DFT results

Q: What does HISS give for Sc3CoPt2 (#123)?
A: The calculated bandgap is 0.00 eV.

Q: What does hybrid DFT (HSE06) give for CsCuSe (#63) (+2.4% strain along the [100] axis, no transverse cell relaxation)?
A: The calculated bandgap is 2.71 eV.

Task: estimate the hybrid DFT (HSE06) result for full-Heusler FeCo2Ga (uniaxial strain ε = +1.5% along [111]).
Answer: calculated bandgap 0.00 eV
As measured, unstrained FeCo2Ga (Fm-3m) has a band gap of 0 eV (metallic, no gap).

Task: estimate the MS-PBEl result for Zr2Zn (#12) (constrained to the Zr2Au lattice).
Answer: calculated bandgap 0.00 eV

Q: What does r2SCAN+SOC give for orthorhombic WP (uniaxial strain ε = +1% along [100])?
A: The calculated bandgap is 0.00 eV.
Experiment gives unstrained WP (B31, Pnma) a band gap of 0 eV (a metal, no gap).

Q: What does GW (G0W0@PBEsol) give for InGa5P4As2 (#156) (constrained to the InAl5P4As2 lattice)?
A: The calculated bandgap is 1.07 eV.

Q: What does DD-r2SCANH give for Ca2AgInTe4 (#121)?
A: The calculated bandgap is 2.54 eV.

Task: estimate the hybrid DFT (HSE06) result for SrIn2H2 (#164).
Answer: calculated bandgap 0.00 eV

Task: estimate the hybrid DFT (HSE06) result for HfZr2S3Se3 (#156).
Answer: calculated bandgap 1.31 eV

Q: What does hybrid DFT (HSE06) give for CrTaF6 (Fm-3m) (remark: doubtful)?
A: The calculated bandgap is 0.45 eV.

Q: What does PBEsol+SOC give for PtCu2 (#164)?
A: The calculated bandgap is 0.00 eV.

Q: What does DFT-PBEsol give for YZrZn2 (Fm-3m)?
A: The calculated bandgap is 0.00 eV.

Q: What does hybrid DFT (HSE06) give for CaHgC4N4S4 (#82)?
A: The calculated bandgap is 3.42 eV.

Q: What does r2SCAN+D3(BJ) give for Sn5SiAs6 (#8)?
A: The calculated bandgap is 0.49 eV.

Task: estimate the r2SCAN+D3(BJ)-ATM result for Cd3HgS2Se2 (R3m) (+1.12% shear strain between [0001] and [11-20]).
Answer: calculated bandgap 0.52 eV

Task: estimate the hybrid DFT (HSE06) result for MgLaAl2 (P4/mmm).
Answer: calculated bandgap 0.00 eV

Q: What does GLLB-SC give for SnSiO4 (#65)?
A: The calculated bandgap is 4.59 eV.

Q: What does DD-r2SCANH+SOC give for BeCd3Te4 (#8)?
A: The calculated bandgap is 1.93 eV.

Task: estimate the hybrid DFT (HSE06) result for CdHgS2 (#122).
Answer: calculated bandgap 1.21 eV

Task: estimate the hybrid DFT (HSE06) result for CsRbIn2I4 (C2).
Answer: calculated bandgap 2.87 eV

Q: What does DFT (r2SCAN) give for LaSi4Ge (#8)?
A: The calculated bandgap is 0.00 eV.

Task: estimate the hybrid DFT (HSE06) result for KCuSe (#194).
Answer: calculated bandgap 1.30 eV

Q: What does HISS+SOC give for Cs4ZnP2 (#166) (biaxially strained by +0.8% in the (0001) plane)?
A: The calculated bandgap is 1.67 eV.

Q: What does PBEsol+SOC give for BeTe (F-43m) (+1.5% shear strain between [110] and [001])?
A: The calculated bandgap is 1.52 eV.
Experiment gives unstrained BeTe (zinc blende, F-43m) a band gap of 2.8 eV (300 K, indirect, optical reflection).